DFT results

Q: What does r2SCAN give for ScGa₂AlN₄ in #111 (remark: without LO-TO splitting)?
A: The highest-frequency Γ mode without LO–TO splitting is 710 cm-1.

Q: What does GFN1-xTB (tight binding) give for Al₃P₂As in #156 (remark: without LO-TO splitting)?
A: The highest-frequency Γ mode without LO–TO splitting is 414 cm-1.

Task: estimate the PET-OMat-S+D3(BJ) (machine-learned potential) result for a 2D slab of BiSbSe₂Te (remark: without LO-TO splitting).
Answer: highest-frequency Γ mode without LO–TO splitting 193 cm-1

Task: estimate the LDA result for C11b niobium disilicide in #139 (+0.5% equibiaxial strain in (001)) (remark: without LO-TO splitting).
Answer: highest-frequency Γ mode without LO–TO splitting 332 cm-1

Task: estimate the LDA result for O1-NiO2 in P-3m1 (+1.5% biaxial strain in the (0001) plane, other dimensions held) (remark: without LO-TO splitting).
Answer: highest-frequency Γ mode without LO–TO splitting 643 cm-1

Task: estimate the PBEsol result for rutile TiO2 in P42/mnm (-1.5% biaxial strain in the (001) plane) (remark: without LO-TO splitting).
Answer: highest-frequency Γ mode without LO–TO splitting 825 cm-1
When unstrained TiO2 (rutile, P42/mnm) is measured, the highest zone-centre phonon is 826 cm⁻¹ (single crystal, B2g mode).

Q: What does PET-MAD-S 1.6 (machine-learned potential) give for wurtzite mercuric telluride in #186 (remark: without LO-TO splitting)?
A: The highest-frequency Γ mode without LO–TO splitting is 140 cm-1.
Measurements on HgTe (zinc blende, F-43m) find a highest zone-centre phonon of 116 cm⁻¹ (film, 1.5 K, resonant Raman scattering).

Q: What does PBEsol give for Mg₃ZnO₄ in #123 (at 20 GPa) (remark: without LO-TO splitting)?
A: The highest-frequency Γ mode without LO–TO splitting is 662 cm-1.